DFT results

| compound | symmetry | case | functional | remark | result | measured |
|---|---|---|---|---|---|---|
| GaAlNP | #160 | - | PET-MAD-S 1.6 (machine-learned potential) | - | volume 15.5 Å³ per atom | - |
| ordered Si$_{0.5}$Ge$_{0.5}$ | #156 | uniaxial [11-20] strain of +2.4% | SCAN | - | energy relative to the unstrained cell 5.891 meV/atom; uniaxial stress, positive in tension 3.698 GPa | - |
| BaSrZr$_{2}$O$_{6}$ | #123 | - | PBEsol | - | formation energy -3.37 eV per atom | - |
| Tm$_{2}$FeCo$_{3}$Ge$_{4}$ | #115 | - | PBE | - | lattice constant a 3.960 Å; lattice constant c 9.976 Å | - |
| KLiNb$_{2}$O$_{6}$ | #160 | R3m ordered phase, 40% dissimilar pairs | PBE | - | energy relative to the R3 order 270.8 meV/atom | - |
| In$_{4}$Ga$_{3}$AlN$_{8}$ | #6 | - | HSE06@PBE | - | calculated smallest direct gap 1.381 eV | - |
| alpha-CsSnI3 | Pm-3m | +1% uniaxial strain along [001] | PBEsol | - | volume 47.1 Å³ per atom | unstrained CsSnI3 (Pnma): volume = 43.59 Å³/atom (300 K, diffraction) |
| ZrSiGe$_{2}$S$_{8}$ | #71 | - | MACE-MPA-0 (machine-learned potential) | - | formation energy -0.38 eV per atom | - |
| 2H-YCuO$_{2}$ | #194 | at 9 GPa | PBE | - | electron effective mass 0.78 electron masses | - |
| YSc2N3 | P-3m1 | +2% uniaxial strain along [0001], other dimensions held | r2SCAN | - | energy relative to the unstrained cell 6.311 meV/atom; uniaxial stress, positive in tension 8.058 GPa | - |
| ZrHf$_{2}$NbN$_{4}$ | #65 | under uniaxial strain of +2.4% in the [010] direction, other dimensions fixed | PBEsol | - | mean distance to the nearest neighbour 2.237 Å; shortest distance from Hf to its first shell of neighbours 2.239 Å; longest distance from Hf to its first shell of neighbours 2.295 Å | - |
| Ga2PAs | P3m1 | - | GFN1-xTB (tight binding) | - | shear modulus (Hill average) 33.03 GPa; Young's modulus (Hill average) 84.31 GPa; elastic constant C11 113.0 GPa; elastic constant C12 42.65 GPa; elastic constant C13 33.83 GPa; elastic constant C33 118.2 GPa | - |
| Nb2W2SSe7 | P3m1 | at 4 GPa | PBE+D3(BJ) | - | volume 18.9 Å³ per atom | - |
| HfNb$_{3}$O$_{8}$ | #121 | - | PBE | - | formation energy -2.61 eV per atom | - |
| Hf4CN3 | Pmmm | - | rSCAN | doubtful: it includes the strain energy of another functional's geometry | formation energy -1.85 eV per atom | - |
| lead (Pb) | #225 | - | LAK | - | density of states at the Fermi level 0.525 states/eV per atom; mean Fermi velocity 13.00 10⁵ m/s | - |
| CdHgSSe | #156 | -1% (0001) biaxial strain | Stillinger-Weber (force field) | without LO-TO splitting | highest zone-center phonon 348 cm⁻¹ | - |
| hexagonal antiperovskite NaBa$_{3}$N | - | -3% (10-10) biaxial strain | LDA | - | volume 36.1 Å³ per atom | - |
| silver nitrate (AgNO$_{3}$) | #167 | - | PBE | - | volume 13.9 Å³ per atom | AgNO3 (Pbca): volume = 12.97 Å³/atom (diffraction) |
| MnFePtCo | Pmmm | +1% biaxial strain in the (100) plane | rSCAN | doubtful: it relaxed to a cell whose proportions differ from the given one's by over 8% | volume 13.3 Å³ per atom | - |
| chromium monosilicide (CrSi) | #194 | FM state | HSE06 | - | largest spin moment on one atom 2.555 μB | - |
| antimony trisulfide (Sb$_{2}$S$_{3}$) | - | 2D sheet | HSE06@PBE | - | calculated band gap 1.78 eV | - |
| AlCu | R-3m | -0.5% biaxial strain in the (10-10) plane | EAM (force field) | - | energy relative to the unstrained cell 0.553 meV/atom; mean in-plane stress, positive in tension -1.343 GPa | - |
| Au$_{2}$Pb | #227 | +3.6% biaxial (110) strain at constant perpendicular cell length | r2SCAN | - | mean in-plane stress, positive in tension 5.710 GPa | - |